Simulation summary

DFT-r2SCAN gives KLaTi2O6 (C2/m) (ε_[010] = -2%, uniaxial) a cell volume per atom of 16.7 Å^3/atom.
DFT-r2SCAN gives LaScInN3 (P2/m) a cell volume per atom of 14.3 Å^3/atom.
DFT-HSE06 predicts that ZrIn2Ga (I4/mmm) (at 1 gigapascals) has a cell volume per atom of 20.4 Å^3/atom.
DFT-r2SCAN predicts that MgCd3Te3S (Cm) has a cell volume per atom of 32.0 Å^3/atom.
MACE-MPA-0 (machine-learned potential) predicts that MgCd2HgTe4 (P-42m) (at 3 gigapascals) has a cell volume per atom of 33.8 Å^3/atom.
PBEsol+D3(BJ) predicts that Cd3ZnTe4 (P-43m) has a cell volume per atom of 31.1 Å^3/atom.
rVV10 predicts that PdS2Cl6 (P-1) (at 2 gigapascals) (remark: doubtful: it relaxed to a cell whose proportions differ from the given one's by over 8%) has a cell volume per atom of 23.0 Å^3/atom.
MACE-MPA-0 (machine-learned potential) predicts that Ir2CdGa (P4/mmm) (remark: doubtful: it relaxed to a cell whose proportions differ from the given one's by over 8%) has a cell volume per atom of 15.6 Å^3/atom.
DFT-PBEsol gives Zn2STe (P3m1) (ε_[11-20] = +1%, uniaxial) a cell volume per atom of 23.5 Å^3/atom.
r2SCAN+rVV10 predicts that GaAl3N3As (P3m1) has a cell volume per atom of 13.6 Å^3/atom.
DFT-HSE06 gives Rh10NiPt (I4/mmm) (remark: doubtful) a cell volume per atom of 13.6 Å^3/atom.
DFT-HSE06 gives Ti4W (R-3m) a cell volume per atom of 16.7 Å^3/atom.
HISS gives TlCu3Se2 (C2/m) a cell volume per atom of 20.2 Å^3/atom.
N12 predicts that Li2MgSiSe3S (P1) has a cell volume per atom of 22.3 Å^3/atom.
DFT-r2SCAN gives In7P2As3Sb2 (R3m) a cell volume per atom of 29.5 Å^3/atom.
BEEF-vdW predicts that zinc-blende GaN (+2% isotropic strain within the (110) plane) has a cell volume per atom of 12.3 Å^3/atom. In experiments on unstrained GaN (P63mc), the volume is 11.52 Å³/atom (diffraction).
PET-OMat-S (machine-learned potential) predicts that Zr2ZnN (Cmcm) has a cell volume per atom of 15.7 Å^3/atom.
mBEEF predicts that Sr4PbS5 (I4/m) has a cell volume per atom of 27.8 Å^3/atom.
PBE0+SOC gives AgGa2BiTe2 (I-4m2) a cell volume per atom of 31.4 Å^3/atom.
DFT-r2SCAN predicts that Cu3TaS3Te (R3m) has a cell volume per atom of 22.0 Å^3/atom.
DFT-PBEsol gives Cu2Al2SeS3 (C2) (-1% uniaxial strain along [010]) a cell volume per atom of 18.7 Å^3/atom.
DFT-r2SCAN gives IrCuZnGa (I-4m2) a cell volume per atom of 13.3 Å^3/atom.
DFT-HSE06 predicts that CdNbNi2 (P4/mmm) has a cell volume per atom of 14.4 Å^3/atom.
DFT-r2SCAN gives Pb4CGe3 (Amm2) a cell volume per atom of 31.2 Å^3/atom.
DFT (LDA) gives HgGa2Se4 (P-42m) a cell volume per atom of 24.7 Å^3/atom.
LAK gives MoNi2 (P6/mmm) a cell volume per atom of 12.6 Å^3/atom.
r2SCAN-L gives Pt2IrSi3 (P4/mmm) a cell volume per atom of 14.3 Å^3/atom.
DFT-PBEsol predicts that 2-MnP4 has a cell volume per atom of 14.2 Å^3/atom. When MnP4 (P-1) is measured, the volume is 14.61 Å³/atom (diffraction).
WC predicts that PbMg2CdZn2Se6 (Cm) has a cell volume per atom of 26.4 Å^3/atom.
DFT (LDA) predicts that NbFeAs (F-43m) has a cell volume per atom of 14.5 Å^3/atom.
MACE-MPA-0 (machine-learned potential) gives MnCo3Ga2 (P2/m) a cell volume per atom of 12.0 Å^3/atom.
BEEF-vdW predicts that Ti2Nb4Ni5Ru (I4mm) has a cell volume per atom of 14.4 Å^3/atom.